At the r²SCAN0 level, ordered Mg0.5Cd0.5Se (space group R3m) shows a calculated direct band gap of 3.449 eV. At the HSE06@PBE level, CsAu3O2 (space group P-3m1) (-1.5% isotropic strain within the (10-10) plane) shows a calculated direct band gap of 2.864 eV. According to DFT-PBE, PbGeO4 (space group Pmn21) has a calculated direct band gap of 0.328 eV. According to HSE06@PBE, ordered WS1.25Te0.75 (space group Pm) (under 4 GPa) (remark: doubtful: the step to a band edge, which was taken from another method's bands, may not hold here) has a calculated direct band gap of 1.122 eV. At the GW (G0W0 from LDA) level, zinc-blende aluminum phosphide (space group F-43m) shows a calculated direct band gap of 3.776 eV. When it is measured, the smallest direct gap is 3.62 eV. At the HSE06@PBE level, AlBP2 (space group P-6m2) shows a calculated direct band gap of 1.583 eV. According to DFT-r2SCAN, anatase TiO2 (space group I41/amd) has a calculated direct band gap of 2.876 eV. When it is measured, the smallest direct gap is 3.5 eV (anatase). At the DFT-PBE level, InGaN2 (space group Pmc21) (-0.5% uniaxial strain along [001]) shows a calculated direct band gap of 0.425 eV. Experimentally, In0.5Ga0.5N (alloy, wurtzite, P63mc) has a band gap of 1.75 eV (film, 295 K, optical absorption). According to HSE06@PBE, K4BePAs (space group R3m) (+3.38% [1-100]/[0001] shear strain) has a calculated direct band gap of 1.622 eV. According to DFT-HSE06, gold(I) sulfide (space group Pn-3m) (under 6 GPa) has a calculated direct band gap of 2.595 eV. At the PBE+rVV10L level, KLaTi2O6 (space group I-42m) (+1.5% isotropic strain within the (001) plane) shows a calculated direct band gap of 1.858 eV. According to DFT-PBE, BST50 (space group P4/mmm) (-0.75% uniaxial deformation along [001]) has a calculated direct band gap of 1.989 eV. Measurements on BaSrTi2O6 (alloy, Pm-3m) find a smallest direct gap of 3.96 eV (film, optical transmittance). According to HSEsol, Mg2SnSiO6 (space group R3) has a calculated direct band gap of 5.060 eV. At the DFT-PBE level, wurtzite MgTe (space group P63mc) (-0.5% biaxial strain in the (0001) plane) shows a calculated direct band gap of 2.379 eV. Experiment gives unstrained MgTe (β, wurtzite, P63mc) a band gap of 3.49 eV (direct). At the HSE06@PBE level, ordered GeS0.25Se0.75 (space group Pm) shows a calculated direct band gap of 1.447 eV. At the GW (G0W0 from PBEsol) level, cubic potassium niobate (+0.75% isotropic strain within the (001) plane) shows a calculated direct band gap of 3.246 eV. At the DFT-PBE level, In3AlP4 (space group R3m) (on the lattice of In3AlAs4) shows a calculated direct band gap of 0.189 eV. Experiment gives In3AlP4 (alloy, P63mc) a band gap of 2.05 eV (nanostructure, 300 K, cathodoluminescence). At the GW (G0W0 from PBE) level, ZrRuN2 (space group R-3m) shows a calculated direct band gap of 1.254 eV. At the DFT (LDA) level, hafnium carbide (space group P63mc) shows a calculated direct band gap of 0.788 eV. At the PBE+D3(BJ) level, SrSnS3 (space group Pnma) (+4.5% uniaxial deformation along [100]) shows a calculated direct band gap of 0.882 eV. At the DFT-PBEsol level, Mg2TiGeO6 (space group R3) (under 10 GPa) shows a calculated direct band gap of 3.475 eV. According to DFT-PBE, GeTiO4 (space group Cmmm) has a calculated direct band gap of 1.198 eV. According to PBE0@PBE, zinc metasilicate (space group Ibam) (-1% isotropic strain within the (100) plane) has a calculated direct band gap of 6.524 eV. At the DFT-r2SCAN level, gamma-GeTe (space group Pnma) shows a calculated direct band gap of 0.274 eV. At the GW (G0W0 from PBE) level, cubic CaZrO3 (space group Pm-3m) (at 6 GPa) shows a calculated direct band gap of 5.465 eV. At the PBE0@PBE level, antimony sulfide (space group C2/m) (-1.5% isotropic strain within the (001) plane) shows a calculated direct band gap of 2.227 eV. As measured, unstrained Sb2S3 (Pnma) has a smallest direct gap of 1.72 eV (single crystal, direct, optical absorption). At the HSE06@PBE level, a sheet of GaTe (on the lattice of GaSe) shows a calculated direct band gap of 2.893 eV. At the DFT-PBE level, Pb6ZnSe7 (space group R-3m) (remark: doubtful: the gap is so narrow that the bands may be crossed or inverted) shows a calculated direct band gap of 0.184 eV. At the DFT-HSE06 level, Li7Cu2N3 (space group R-3m) shows a calculated direct band gap of 1.762 eV. At the r²SCAN+rVV10 level, W3MoS4Se4 (space group Pm) (+0.75% uniaxial deformation along [010]) shows a calculated direct band gap of 1.350 eV. According to HSE06@PBE, KYS2 (space group R-3m) (+0.5% uniaxial deformation along [11-20]) has a calculated direct band gap of 4.181 eV. At the HSE06@PBE level, Li2AgAs (space group Cmcm) (at the lattice parameters of Li2AgSb) shows a calculated direct band gap of 0.926 eV.